DFT results

r2SCAN+rVV10 gives hafnium digermanide (HfGe2) [Cmcm, no. 63] an average volume per atom of 17.6 Å3/atom. In the lab, HfGe2 (Cmcm) shows a volume of 18.03 Å³/atom (diffraction). r2SCAN meta-GGA gives ThZnAsN [P4/nmm] an average volume per atom of 18.9 Å3/atom. optB86b-vdW gives PbBi4Te7 [P-3m1, no. 164] an average volume per atom of 34.6 Å3/atom. r2SCAN meta-GGA gives Ba3Rh(CN)3 [P63/m, no. 176] an average volume per atom of 21.6 Å3/atom. r2SCAN meta-GGA predicts that Fe2TiO5 [Cmc21] has an average volume per atom of 11.3 Å3/atom. Experimentally, Fe2TiO5 (C2/c) has a volume of 10.43 Å³/atom (diffraction). r2SCAN meta-GGA gives thortveitite-type scandium pyrogermanate an average volume per atom of 12.5 Å3/atom. r2SCAN+U gives Al2Si2O7 [C2/c, no. 15] an average volume per atom of 10.5 Å3/atom. r2SCANh gives cubic double perovskite strontium aluminum niobate an average volume per atom of 11.7 Å3/atom. r2SCAN meta-GGA gives KZn4SbO7 [P63mc, no. 186] an average volume per atom of 12.5 Å3/atom. Experimentally, KZn4SbO7 (P63mc) has a volume of 12.50 Å³/atom (293 K, diffraction). r2SCAN+U predicts that Li4Ti5V3O16 [Cm] has an average volume per atom of 10.2 Å3/atom. r2SCAN meta-GGA gives magnesium tantalate (MgTa2O6) [P42/mnm, no. 136] an average volume per atom of 11.4 Å3/atom. In experiments on MgTa2O6 (P42/mnm), the volume is 11.38 Å³/atom (diffraction). r2SCAN+rVV10 gives FeP4 [C2221] an average volume per atom of 14.0 Å3/atom. Experimentally, FeP4 (C2221) has a volume of 14.13 Å³/atom (diffraction). HSE06 hybrid DFT predicts that calcium metaborate-I (no spin) has an average volume per atom of 11.2 Å3/atom. When CaB2O4 (Pbcn) is measured, the volume is 10.98 Å³/atom (diffraction). r2SCAN meta-GGA gives ScHf5 [P-62m, no. 189] an average volume per atom of 22.5 Å3/atom. r2SCAN+rVV10 predicts that RaMnS2 [Cmcm, no. 63] has an average volume per atom of 26.2 Å3/atom. revTPSS predicts that Mn3Al4 [I4/mmm, no. 139] has an average volume per atom of 12.5 Å3/atom.